Formula; Space group; Case; Theory; Remark; Result; measured
Nb2WMo2; R-3m; (0001) surface, 9.2 Å film; GGA-PBEsol; -; work function φ 4.00 eV; -
chalcopyrite silver thiogallate(110) slab; -; film thickness 10.0 Å; GGA-PBEsol; -; calculated band gap 1.68 eV; bulk AgGaS2 (I-42d): band gap = 2.7 eV
BaAg2SnS4; I222; (010) surface, 3.6 Å film; r2SCAN+rVV10; -; ionisation energy 6.04 eV; -
Cd3HgSb4S8Cl4; Pm; -; GGA-PBE; -; "m_h* (harmonic average over directions) 1.886 m_0; mixing energy relative to CdSbS2Cl and HgSbS2Cl in the Pnma structure 1.963 meV/atom"; -
Co2NiSi6; P-3m1; In on the Si site (next to 1 Co and 3 Ni), doped with 16.7% indium; LDA; -; electronic DOS in a window of about ±0.4 eV centered on the Fermi energy 0.318 states/eV per atom; -
CoFe; Imma; -; PET-OMat-S (machine-learned potential); -; volume 11.4 A^3/atom; CoFe (Pm-3m): volume = 11.66 Å³/atom (diffraction)
Ga2Se3; P6122; (0001) surface, 6.4 Å film; HSE06@PBE; -; calculated band gap 2.63 eV; bulk Ga2Se3 (β, Cc): band gap = 1.96 eV (300 K, indirect, electroabsorption)
Hf2Se5TeZr; -; neutral Zr-on-Se antisite defect (site 4 of 5) in a sheet, 27-atom simulation cell; GGA-PBE; doubtful; work function φ 4.18 eV; -
Ir2Ni; P-3m1; (0001) surface, 6.4 Å film; GGA-PBE; -; "electronic DOS in a window of about ±0.2 eV centered on the Fermi energy 1.570 states/eV per atom; spin polarization near the Fermi level 24.33 %; maximum site-projected spin moment 0.766 Bohr magnetons"; -
Bi3SbTeSe5; -; sheet; HSE; doubtful: it includes the strain energy of another functional's geometry; E_mix (reference: Bi3SbTe6 and Bi3SbSe6 sheets of the same type) 20.05 meV/atom; -
ordered Mg0.4Cd0.2Zn0.4Te; Imm2; -; r²SCAN; -; volume 31.9 A^3/atom; -
wurtzite boron phosphide(10-10) slab; P63mc; film thickness 16.5 Å; PBE+D3(BJ); -; EA 4.46 eV; -
ordered Sn0.5Ge0.5O; -; 2D form; BLYP; doubtful: it includes the strain energy of another functional's geometry; E_mix (reference: SnO and GeO sheets of the same type) 16.23 meV/atom; -
wurtzite AlP; P63mc; (10-10) surface, 16.8 Å film; AM05; doubtful: it includes the strain energy of another functional's geometry; surface formation energy 0.79 J m-2; -
C3Hf4N; R-3m; Cl on the C site (site 2 of 2), 1 out of 12; PET-OMat-S (machine-learned potential); -; substitution energy 1.66 eV; -
As2B5N3; R3m; -; PET-OMat-S (machine-learned potential); -; "Voigt–Reuss–Hill shear modulus 97.11 GPa; Hill Young's modulus E_H 249.2 GPa; c11 259.0 GPa; c12 124.5 GPa; c13 134.2 GPa; c33 490.4 GPa"; -
MoNaO2(11-20) slab; R-3m; film thickness 4.2 Å; r²SCAN; -; work function φ 2.25 eV; -
ordered In0.75Ga0.25Te; I-42m; Ge on the Ga site, 1 out of 4; GGA-PBEsol; -; calculated electronic gap between occupied and empty levels 0.000 eV; -
Be3S2Se2Zn(11-20) slab; R3m; film thickness 3.6 Å; PBE+U; doubtful: it includes the strain energy of another functional's geometry; surface formation energy 0.23 J m-2; -
AgCl2Na(110) slab; P4/mmm; film thickness 8.3 Å; GGA-PBEsol; -; surface formation energy 0.18 J m-2; -
ordered Mg0.5Zn0.5O; Pmn21; neutral O vacancy (next to 3 Mg and 1 Zn), biaxially strained by +2% in the (001) plane ({0001} in hexagonal notation), cell of 32 atoms; GGA-PBEsol; -; "mean outward relaxation of the nearest neighbours around the defect -0.034 Å; maximum atomic displacement in the host lattice 0.278 Å"; -
ordered Sr0.5Ca0.5TiO3(100) slab; I-42m; film thickness 8.1 Å; rigid-ion Morse (force field); -; surface formation energy 1.56 J m-2; -
VSnS2Se2; C2/m; -; vdW-DF2; -; "electronic DOS in a window of about ±0.2 eV centered on the Fermi energy 0.581 states/eV per atom; spin polarization near the Fermi level 51.57 %; maximum site-projected spin moment 1.051 Bohr magnetons"; -
HfNNbO3(100) slab; P21; film thickness 14.9 Å; r²SCAN; -; EA 4.36 eV; -
theta-TaN; P-6m2; (11-20) surface, 8.8 Å film; r²SCAN; -; work function φ 4.58 eV; TaN (phase not stated): work function = 4.3 eV (film, approximate, gate metal)
ordered W0.5Mo0.5Se2; P-6m2; biaxially strained by -1.2% in the (0001) plane; r2SCAN+rVV10; -; "calculated widest gap in the density of states around E_F 0.909 eV; calculated electronic gap between occupied and empty levels 0.909 eV"; W0.5Mo0.5Se2 (monolayer, P63/mmc): optical gap = 1.65 eV (monolayer, 12 K, photoluminescence)
N3NbTiZr; Imm2; neutral N vacancy (site 1 of 3), 30-atom host supercell, chemical potentials taken from the elemental phases; GGA-PBEsol; -; E_form 2.69 eV; -
indium(III) nitride (InN); F-43m; neutral In vacancy, indium-rich, 32 atoms/cell; PET-OMat-S (machine-learned potential); -; E_form 6.09 eV; -
bismuth antimonide (BiSb); R3m; (11-20) face, film thickness 11.2 Å; GGA-PBE; -; "mean NN distance 2.930 Å; vertical distance between the film's topmost and bottommost nuclei 8.680 Å; separation of the closest pair of atoms 2.833 Å"; -
AgNaSc2SeTe3; P4/mmm; -; PET-MAD-S 1.6 (machine-learned potential); doubtful: the cell and its end members may not have kept one structure; mixing energy relative to NaAgSc2Te4 and NaAgSc2Se4 in the P4/mmm structure 20.20 meV/atom; -
rock-salt lanthanum phosphide; Fm-3m; -; GGA-PBEsol; -; volume 26.7 A^3/atom; volume = 27.34 Å³/atom (diffraction)
PtRhW6; P4/mmm; Au on the Pt site, 1 out of 4; GGA-PBE; doubtful: it includes the strain energy of another functional's geometry; substitution energy 1.18 eV; -